Simulation summary

According to PBEsol, NbTi5O12 in C2/m ((001) biaxial strain, ε = -2.4%) has a unit-cell parameter a of 8.605 Å, a unit cell dimension b of 6.413 Å, a cell parameter along the c axis of 7.230 Å, a calculated density of 4.711 g cm⁻³, an average distance from each atom to its closest neighbor of 1.929 Å and a shortest bond length from O to its first coordination sphere of 1.897 Å. At the PET-OMAD-S (machine-learned potential) level, ordered Sn0.75Ge0.25 in P-4m2 ((001) biaxial strain, ε = -1.6%) shows a lowest zone-center optical phonon frequency (negative if imaginary) of 37.24 cm-1. At the PET-OMAD-S (machine-learned potential) level, TiRuV4W2O20 in Pm (under uniaxial strain of +2.4% in the [001] direction) shows a strain energy per atom of 2.688 meV atom⁻¹ and a uniaxial stress (+ tensile, − compressive) of 2.426 GPa. At the SCAN level, VMoSSeTe2 in P3m1 shows a density of states within about 0.4 eV of the Fermi energy of 0.200 states/eV per atom, a near-EF spin polarization of -19.43 % and a maximum site-projected spin moment of 1.019 μB. According to PBE, a nanosheet of SnI2 (lattice fixed to that of PbI2) has a computed band gap Eg of 1.98 eV. At the MACE-MPA-0 (machine-learned potential) level, Gd2MnCoPb2 in P-4m2 shows a formation energy of -0.18 eV atom⁻¹. At the PBEsol level, InGa2Al3N6 in Cm shows a shortest bond length from Ga to its first coordination sphere of 1.955 Å and a maximum distance from Ga to its first-shell neighbors of 1.972 Å. According to PBEsol, CdAs in Pbca ((001) biaxial strain, ε = +0.8%) has a maximum distance from Cd to its first-shell neighbors of 3.057 Å and an εzz (z normal to the (001) plane) of -0.737 %. In the lab, unstrained GeS (Pnma) shows a volume of 20.48 Å³/atom (diffraction). At the PBE level, GeS in R3m (under uniaxial strain of +2% in the [0001] direction) shows an average volume per atom of 21.3 Å³ per atom. At the PET-OMAD-S (machine-learned potential) level, In3GaN3Sb in Pm shows an average volume per atom of 18.8 Å³ per atom. According to HSEsol, a nanosheet of ScSb3SeTe5 (remark: doubtful) has an E_vac − E_VBM of 5.47 eV. According to revTPSS, Ge9Si in R3m (remark: doubtful: it includes the strain energy of another functional's geometry) has a formation energy of 0.02 eV atom⁻¹. According to WC, Ir2Si in P6_3/mmc has a density of states within about 0.2 eV of the Fermi energy of 0.488 states/eV per atom. According to PET-MAD-S 1.6+D3(BJ) (machine-learned potential), AsSbSeTe2 in R3m has a G_Hill of 18.07 GPa, a Hill-averaged Young's modulus of 45.60 GPa, a c11 of 71.00 GPa, a c12 of 21.46 GPa, a c13 of 19.89 GPa and a c33 of 37.18 GPa. At the PBE level, LaBiAl2O6 in P4/mmm shows a lowest zone-center optical phonon frequency (negative if imaginary) of -118.9 cm-1. As measured, Sn (I41/amd) has a shear modulus of 20 GPa. As measured, Sn (body-centred tetragonal, I41/amd) has a Young's modulus of 55 GPa. According to PW91, Sn in Fm-3m has a density of states within about 0.2 eV of the Fermi energy of 0.546 states/eV per atom, an average Fermi velocity of 14.38 10⁵ m/s, a G_Hill of 5.47 GPa, a Hill-averaged Young's modulus of 15.80 GPa, a c11 of 47.71 GPa and a c12 of 46.15 GPa.